Calculated properties

## USbBi (P4/nmm), As substituting for Bi, 1 in 8
DFT-PBEsol results
a: 4.323 Å
unit-cell edge length c: 8.582 Å
mean distance between the dopant and its 12 nearest neighbours: 3.324 Å
relative variation of the volume per atom: -1.993 %

## ordered TaW₁.₅Mo₁.₅ (Pmm2, #25)
DFT (r2SCAN) results
a: 3.190 Å
cell length b: 4.505 Å
unit-cell edge length c: 9.041 Å

## C1 N3 Ta4 (P6̄m2, #187), substitutional O impurity at the N site (site 1 of 2), 1 in every 12 substituted
DFT (r2SCAN) results
a: 2.960 Å
unit-cell edge length c: 11.53 Å
mean distance between the dopant and its 6 nearest neighbours: 2.271 Å
relative variation of the volume per atom: 0.120 %

## HgZn2SSe2 (P3m1), Ga substituting for Hg, 1 in 4
DFT (r2SCAN) results
a: 4.021 Å
unit-cell edge length c: 10.09 Å
mean distance between the dopant and its 4 nearest neighbours: 2.458 Å
relative variation of the volume per atom: -0.594 %

## Cu3NbS2Te2 (Cmm2), I substituting for Te, 1 in 8
DFT (r2SCAN) results
a: 8.001 Å
cell length b: 8.306 Å
unit-cell edge length c: 5.677 Å
mean distance between the dopant and its 4 nearest neighbours: 2.809 Å
relative variation of the volume per atom: 0.424 %

## In1 Na1 Se2 (R3̄m, #166), substitutional Si impurity at the In site, 1 in every 7 substituted
DFT (r2SCAN) results
a: 3.960 Å
unit-cell edge length c: 20.87 Å
mean distance between the dopant and its 6 nearest neighbours: 2.626 Å
relative variation of the volume per atom: -1.670 %

## Mo2SSeTe2 (P1), I substituting for Se, 1 in 6
r2SCAN+rVV10 results
a: 3.405 Å
cell length b: 5.897 Å
unit-cell edge length c: 7.191 Å
mean distance between the dopant and its 3 nearest neighbours: 2.747 Å
relative variation of the volume per atom: 1.520 %

## SrLaNiO4 (Cmcm), Zr substituting for La, 1 in 4
DFT (r2SCAN) results
a: 5.348 Å
cell length b: 12.42 Å
unit-cell edge length c: 5.424 Å
relative variation of the volume per atom: 0.158 %

## Ni5SiAs (P4/mmm), Ge substituting for As, 1 in 4
DFT (r2SCAN) results
a: 3.580 Å
unit-cell edge length c: 6.312 Å
mean distance between the dopant and its 8 nearest neighbours: 2.351 Å
relative variation of the volume per atom: -0.122 %

## Sc4Ga3Ge (Pmm2), Li substituting for Ga (site 1 of 3), 1 in 12
DFT (r2SCAN) results
a: 3.826 Å
cell length b: 4.047 Å
unit-cell edge length c: 10.20 Å
mean distance between the dopant and its 9 nearest neighbours: 2.870 Å
relative variation of the volume per atom: 0.346 %

## Cd1 Cs2 F4 (I4/mmm, #139)
hybrid DFT (HSE06) results
a: 4.522 Å
unit-cell edge length c: 14.81 Å
crystal density: 4.982 g/cm3
avg. NN distance r_NN: 2.457 Å
Cd–neighbour distance averaged over the 6 closest atoms: 2.246 Å

## Fe6 Mg1 P4 (P6̄m2, #187)
DFT (r2SCAN) results
a: 6.529 Å
unit-cell edge length c: 3.328 Å

## Ba3 Pd1 Sr2 (Immm, #71)
DFT (r2SCAN) results
a: 4.494 Å
cell length b: 6.342 Å
unit-cell edge length c: 22.50 Å
crystal density: 3.591 g/cm3
avg. NN distance r_NN: 3.579 Å
min. internuclear distance: 3.158 Å

## Hf1 Pd9 Sn2 (P4/mmm, #123), substitutional Al impurity at the Sn site, 1 in every 4 substituted
DFT (r2SCAN) results
a: 3.980 Å
unit-cell edge length c: 11.89 Å
mean distance between the dopant and its 12 nearest neighbours: 2.784 Å
relative variation of the volume per atom: -1.533 %

## ordered Cs₁.₅K₀.₅S (P4̄m2, #115), substitutional Rb impurity at the Cs site (site 2 of 3), 1 in every 12 substituted
DFT (r2SCAN) results
a: 5.647 Å
unit-cell edge length c: 7.980 Å
mean distance between the dopant and its 4 nearest neighbours: 3.461 Å
relative variation of the volume per atom: -0.802 %

## Ta4WC2N3 (Cm)
DFT (r2SCAN) results
a: 12.56 Å
cell length b: 2.956 Å
unit-cell edge length c: 5.867 Å

## Ag9Cu3Sn4 (Pm)
DFT (r2SCAN) results
a: 5.985 Å
cell length b: 4.659 Å
unit-cell edge length c: 10.16 Å

## Ag1 Sr2 Zn1 (P4/mmm, #123)
DFT (r2SCAN) results
a: 3.904 Å
unit-cell edge length c: 7.713 Å

## ordered AlP₀.₇₅As₀.₂₅ (I4̄2m, #121)
DFT (r2SCAN) results
a: 5.525 Å
unit-cell edge length c: 11.03 Å

## CaPtIn5 (P4/mmm), Ge substituting for In (11-fold site), 1 in 20
DFT (r2SCAN) results
a: 4.692 Å
unit-cell edge length c: 7.483 Å
mean distance between the dopant and its 11 nearest neighbours: 3.125 Å
relative variation of the volume per atom: -0.874 %

## As1 S2 (P2₁, #4)
r2SCAN+D3(BJ) results
a: 7.161 Å
cell length b: 10.02 Å
unit-cell edge length c: 7.921 Å
conventional-cell β: 106.2 deg
experimental value: a = 7.916, b = 9.937, c = 7.118 Å (on the paper's own axes)

## ordered RuCl₂.₅Br₀.₅ (Amm2, #38)
r2SCAN+D3(BJ) results
a: 5.651 Å
cell length b: 10.57 Å
unit-cell edge length c: 6.211 Å

## L10 PtMn
DFT-PBEsol results
remark: not the ground state
a: 2.865 Å
unit-cell edge length c: 3.510 Å
experimental value: a = 2.83, c = 3.665 Å (L1_0, primitive tetragonal cell)

## Cd4 Cs1 P3 (P4/mmm, #123), substitutional Sn impurity at the P site (4-fold site), 1 in every 12 substituted
DFT (r2SCAN) results
a: 4.443 Å
unit-cell edge length c: 10.90 Å
mean distance between the dopant and its 4 nearest neighbours: 2.865 Å
relative variation of the volume per atom: 1.912 %